Os3Mo2Ti3 (No. 160) by DFT (r2SCAN) -> energy of formation -0.53 eV per atom
MnN2H4 (No. 72) by DFT (r2SCAN) -> energy of formation -0.36 eV per atom
Cs6Te2S (No. 164) by DFT (PBE) -> energy of formation -1.02 eV per atom
VRb4P2H2 (No. 139) by DFT (r2SCAN) -> energy of formation -0.45 eV per atom
Ru3Nb2Ge2 (No. 160) by DFT (r2SCAN) -> energy of formation -0.46 eV per atom
K2PtCl6-type rubidium hafnium chloride by HSEsol -> energy of formation -2.17 eV per atom
KCoN (P63/mmc) by DFT (r2SCAN) -> energy of formation 0.06 eV per atom
GaNi2LaGe (No. 107) by DFT (r2SCAN) -> energy of formation -0.63 eV per atom
potassium metaantimonate (No. 221) by DFT (r2SCAN) -> energy of formation -1.69 eV per atom
orthorhombic perovskite lanthanum manganite by r2SCAN+U -> energy of formation -3.01 eV per atom [expt.: formation enthalpy = -2.954 eV/atom (298.15 K, experimental standard enthalpy)]
ReNiO4 (No. 12) by DFT (r2SCAN) -> energy of formation -1.57 eV per atom
ZrCuNaTe3 (No. 62) by r2SCAN+rVV10 -> energy of formation -0.87 eV per atom
RuP3 (No. 2) by DFT (r2SCAN) -> energy of formation -0.61 eV per atom
IrFeKF7 (No. 74) by DFT (r2SCAN) -> energy of formation -2.28 eV per atom
CsOs(PO4)2 (C2/m) by DFT (r2SCAN) -> energy of formation -2.02 eV per atom
BiCoSe2S (Pnma) by r2SCAN+rVV10 -> energy of formation -0.38 eV per atom
Li5PO (No. 12) by r2SCAN+rVV10 -> energy of formation -1.28 eV per atom
RbSi3As3 (No. 12), ISPIN = 1 by DFT (r2SCAN) -> energy of formation -0.30 eV per atom
V2MnO5 (No. 9) by PBE+U -> energy of formation -2.34 eV per atom
Ga2HfBr6 (P-31m) by r2SCAN+rVV10 -> energy of formation -1.10 eV per atom
IrTe2Cl (No. 29) by r2SCAN+rVV10 -> energy of formation -0.56 eV per atom
VTi2NaO6 (No. 12) by r2SCAN+U -> energy of formation -2.90 eV per atom
PtPb2I6 (No. 12) by r2SCAN+rVV10 -> energy of formation -0.53 eV per atom
ZnTlCl4 (No. 1) by rev-vdW-DF2 -> energy of formation -1.08 eV per atom
CeYPt4 (F-43m) by DFT (r2SCAN) -> energy of formation -1.14 eV per atom
SiBO3Cl (No. 147) by vdW-DF-cx -> energy of formation -2.33 eV per atom
potassium ferrate(V) (No. 62) by r2SCAN+U -> energy of formation -1.52 eV per atom
SnHgSr2Te4 (No. 123) by hybrid DFT (HSE06) -> energy of formation -0.99 eV per atom
MnLaGe3 (No. 194) by DFT (r2SCAN) -> energy of formation -0.51 eV per atom
AgPb2BiSe4 (Cmmm) by r2SCAN+rVV10 -> energy of formation -0.47 eV per atom
zincblende magnesium telluride by DFT (PBE) -> energy of formation -0.88 eV per atom [expt.: MgTe (P63mc): formation enthalpy = -208 kJ/mol (powder, tabulated experimental enthalpy)]
Ba5Se4 (I4/m) by r2SCAN+rVV10 -> energy of formation -2.09 eV per atom